Calculated properties

r2SCAN meta-GGA run on Au2Cu3 in #166, (0001) facet, 10.7 Å thick film finished: calculated E_gap = 0.00 eV
HSE06 hybrid DFT run on Rb3Li2I5 in Immm, (010) surface, 6.1 Å film finished: calculated E_gap = 4.47 eV
HSEsol run on BaNiSb in #198, (110) facet, 9.7 Å thick film finished: calculated E_gap = 0.00 eV
r²SCAN+D3(BJ) run on AuAg3 in #12, (010) facet, 4.3 Å thick film finished: calculated E_gap = 0.00 eV
GGA-PBEsol run on LiSrP in #194 finished: calculated E_gap = 1.21 eV
HISS run on La2Rh3Ge in #194 finished: calculated E_gap = 0.00 eV
HSE06 hybrid DFT run on MgLaPd2Ge2 in #164, (10-10) facet, 3.7 Å thick film finished: calculated E_gap = 0.00 eV
r2SCAN meta-GGA run on Ti2W3 in #166, (0001) facet, 9.1 Å thick film finished: calculated E_gap = 0.00 eV
r²SCAN+SOC run on Ba2Ag in #164, (10-10) facet, 4.1 Å thick film finished: calculated E_gap = 0.00 eV
HSEsol run on BeCdSe2 in #122, (110) facet, 6.0 Å thick film finished: calculated E_gap = 3.11 eV
HSE06 hybrid DFT run on Ti2Co3Ge in #194 finished: calculated E_gap = 0.00 eV
HSE06 hybrid DFT run on Mg2Ga in P63/mmc, (0001) surface, 14.4 Å film finished: calculated E_gap = 0.00 eV
PBEsol+DMFT run on MoMnFeAl in #216, (110) facet, 6.1 Å thick film finished: calculated E_gap = 0.00 eV
r2SCAN meta-GGA run on MgZn2O3 in Cc finished: calculated E_gap = 2.03 eV; vs observed: MgZn2O3 (alloy, P63mc): band gap = 3.99 eV (film, optical transmission)
HSE06 hybrid DFT run on TaNb8, (100) slab, thickness ~10 Å, Hf replacing the outermost Nb atoms finished: calculated E_gap = 0.00 eV
HSE06 hybrid DFT run on Ti4IrAu in #123, (101) facet, 11.6 Å thick film finished: calculated E_gap = 0.00 eV